First-principles data

crystal & symmetry & system & theory & result & observed \\
\hline
Pb$_{2}$SSe$_{3}$Sn$_{2}$ & #156 & - & TASK & calculated smallest direct gap 1.661 eV & - \\
B$_{2}$Ca$_{2}$O$_{7}$Si & #113 & -2% uniaxial strain along [100] & evGW@r²SCAN & calculated band gap 9.42 eV & - \\
xenon & #229 & at 0.5 GPa & QSGW & calculated smallest direct gap 10.08 eV; median energy of the optical transitions 13.80 eV & Xe (Fm-3m) at ambient pressure: optical gap 8.37 eV (n=1 exciton in vacuum-ultraviolet absorption) \\
stishovite (silica) & - & - & non-SCC DFTB (tight binding) & volume 7.5 Å³/atom & volume 7.77 Å³/atom (diffraction) \\